We ran r²SCAN on HfTaCu (No. 129) and found that its density is 13.45 g/cm³, its mean distance to the nearest neighbour is 2.732 Å, its lattice constant a is 3.165 Å, its lattice constant c is 10.43 Å and its mean distance from the Ta site to its 14 nearest neighbours is 2.956 Å.
When Ti2IrSi2 (No. 71) is calculated with GGA-PBEsol, the volume is 14.5 Å³ per atom.
When Y4ScAl5 (P4/mmm) is calculated with PET-OMat-S (machine-learned potential) (remark: without LO-TO splitting), the highest zone-center phonon frequency is 260 cm⁻¹.
We ran PET-OMat-S+D3(BJ) (machine-learned potential) on alpha-bismuth(III) telluride (uniaxial strain ε = -1.2% along [1-100]) and found that its energy relative to the unstrained cell is 0.537 meV/atom and its uniaxial stress, positive in tension is -0.413 GPa.
We ran HSE on ZnAl2SnSb4 (I-42m) and found that its volume is 30.5 Å³ per atom.
We ran DFT-LDA on KCP (No. 9) and found that its formation energy is 0.73 eV per atom.
We ran GGA-PBEsol on FeBe3 (No. 123) (uniaxial strain ε = +1.6% along [110]) (remark: not the ground state) and found that its mean transverse strain is -0.351 %.
When NaCaAs (F-43m) is calculated with MS0, the formation energy is -0.93 eV per atom.
We ran r²SCAN on TaCu2Al (No. 123) (remark: doubtful) and found that its resistivity at 300 K is 28.9 μΩ cm.
When NbZr2CN2 (No. 44) is calculated with r2SCAN+rVV10, the formation energy is -1.53 eV per atom.
Measurements on BaMoO4 (I41/a) find a bulk modulus of 56 GPa (scheelite, high-pressure synchrotron powder X-ray diffraction). We ran PET-OMAD-S (machine-learned potential) on scheelite-type BaMoO4 (I41/a) and found that its bulk modulus is 60 GPa.
We ran r²SCAN on NaFeS3 (No. 148) ((0001)-plane biaxial strain: +1%) and found that its volume is 19.3 Å³ per atom.
When lithium niobite (LiNbO2) ((11-20)-plane biaxial strain: +0.8%) is calculated with r²SCAN, the mean lattice thermal conductivity at 300 K is 18.52 W/(m K), the lattice thermal conductivity across the c axis at 300 K is 25.38 W/(m K), the lattice thermal conductivity along the c axis at 300 K is 4.796 W/(m K) and the mean lattice thermal conductivity at 300 K with a single isotope of each element is 18.87 W/(m K).
When ordered MgSe0.5Te0.5 (No. 122) ((001)-plane biaxial strain: +2.4%) is calculated with GGA-PBEsol, the volume is 29.9 Å³ per atom.
When Ca6GeO8 (No. 225) is calculated with GGA-PBEsol, the calculated band gap is 2.76 eV.
We ran PET-OMat-S (machine-learned potential) on AlInGa4P4Sb2 (C2) and found that its formation energy is -0.26 eV per atom.
We ran GGA-PBEsol on Rh2Fe3 (No. 139) and found that its formation energy is 0.03 eV per atom.
When V3Ag (No. 223) is calculated with WC, the net magnetic moment is 0.24 μB per atom.
When Au2Ag5 (C2/m) is calculated with r²SCAN, the density of states within about 0.2 eV of the Fermi level is 0.247 states/eV per atom.
We ran GGA-PBEsol on Cr5Pt (No. 65) (remark: doubtful) and found that its net magnetic moment is 0.51 μB per atom.
When Li2TlSbO4 (I-42m) is calculated with MACE-MPA-0 (machine-learned potential), the volume is 15.1 Å³ per atom.
When Ge3Si11 (R3m) (+2.4% uniaxial strain along [1-100], other dimensions held) is calculated with GFN1-xTB (tight binding), the energy relative to the unstrained cell is 5.611 meV/atom and the uniaxial stress, positive in tension is 3.257 GPa.
We ran MACE-MPA-0+D3(BJ) (machine-learned potential) on GaAlNP (P3m1) (+4.5% uniaxial strain along [0001], other dimensions held) and found that its energy relative to the unstrained cell is 18.45 meV/atom and its uniaxial stress, positive in tension is 8.369 GPa.
When half-Heusler NbRhSn is calculated with B1WC, the calculated band gap is 1.46 eV.
We ran MACE-MPA-0 (machine-learned potential) on Ti2Au3 (No. 12) and found that its volume is 17.2 Å³ per atom.
We ran HSE on ScHfAg (P21/m) and found that its density of states within about 0.4 eV of the Fermi level is 0.622 states/eV per atom.
When KIF2 (No. 194) ((10-10)-plane biaxial strain: -1.5%) is calculated with PET-MAD-S 1.6 (machine-learned potential), the lowest optical phonon at the zone centre (negative if imaginary) is -38.82 cm⁻¹.
We ran GGA-PBEsol on NaInRuH6 (P312) and found that its elastic constant C13 is 11.82 GPa, its elastic constant C33 is 39.60 GPa, its elastic constant C44 is 6.63 GPa, its Poisson's ratio (Hill average) is 0.327, its longitudinal speed of sound in a polycrystal is 3.974 km/s and its transverse speed of sound in a polycrystal is 2.017 km/s.
When V5Sn (No. 65) is calculated with HSE, the lowest optical phonon at the zone centre (negative if imaginary) is 122.1 cm⁻¹.
We ran GGA-PBEsol on MgRhPtAl (F-43m) and found that its lowest optical phonon at the zone centre (negative if imaginary) is 152.6 cm⁻¹.
When TlBiS2 (R-3m) is calculated with GGA-PBEsol, the formation energy is -0.44 eV per atom.
When CaPdCu2 (No. 160) is calculated with r²SCAN, the lowest optical phonon at the zone centre (negative if imaginary) is 83.66 cm⁻¹.